{"compound": "BeO", "space_group": "P42/mnm", "system": "-2% biaxial strain in the (001) plane", "method": "DFT-PBE", "atomic volume [Å3/atom]": 7.1, "measured": "unstrained BeO (P42/mnm): volume 6.97 Å³/atom (diffraction)"}
{"compound": "NaCl-type BiSc", "system": "uniaxially strained by +1% along [111]", "method": "RPBE", "min. optical phonon freq. at Γ (imag. as negative) [cm⁻¹]": 171.4}
{"compound": "Fe3PdPtNi", "space_group": "P3m1", "method": "EAM (force field)", "single-crystal elastic constant C44 [GPa]": 55.84, "isotropic Poisson ratio (VRH)": 0.358, "speed of sound (longitudinal, polycrystalline) [km s⁻¹]": 4.865, "transverse sound velocity vt of the polycrystalline aggregate [km s⁻¹]": 2.288, "Debye temperature ΘD from the average sound velocity [K]": 333.8}
{"compound": "Ti2ZrHfO8", "space_group": "C222", "system": "uniaxially strained by -3% along [010]", "method": "mBJ", "remark": "doubtful", "me* [m₀]": 1.05}
{"compound": "Sn2Au3Co3", "space_group": "P-6m2", "system": "biaxially strained by +3% in the (0001) plane, cell otherwise fixed", "method": "PW91", "calculated band gap [eV]": 0.00}
{"compound": "Mg4Hg2Se3Te3", "space_group": "P3m1", "method": "DFT-PBEsol", "ΔHf [eV/atom]": -0.72}
{"compound": "Ge2Si", "space_group": "Pmn21", "method": "DFT-r2SCAN", "atomic volume [Å3/atom]": 21.9}
{"compound": "FeCo", "space_group": "Pm-3m", "method": "RPBE", "remark": "doubtful: the cells may differ in a second way, such as a distortion that only some of them made, so their differences needn't come from the stated change", "net magnetization [μ_B/atom]": 2.26, "measured": "saturation moment per atom 2.42 μB (magnetization)"}
{"compound": "InGaNSb", "space_group": "R3m", "system": "+2% biaxial strain in the (0001) plane", "method": "MACE-MPA-0 (machine-learned potential)", "atomic volume [Å3/atom]": 22.8}
{"compound": "Al2GaB3P6", "space_group": "P3m1", "method": "DFT-PBEsol", "calculated smallest valence-to-conduction band gap at the same k-point [eV]": 0.692}
{"compound": "MnS2", "space_group": "Pa-3", "method": "DFT-HSE06", "calculated band gap [eV]": 1.16}
{"compound": "Zn2Mg2Si4P3N5", "space_group": "P1", "method": "DFT-PBE", "longest P–neighbour distance in the first coordination sphere [angstrom]": 2.413}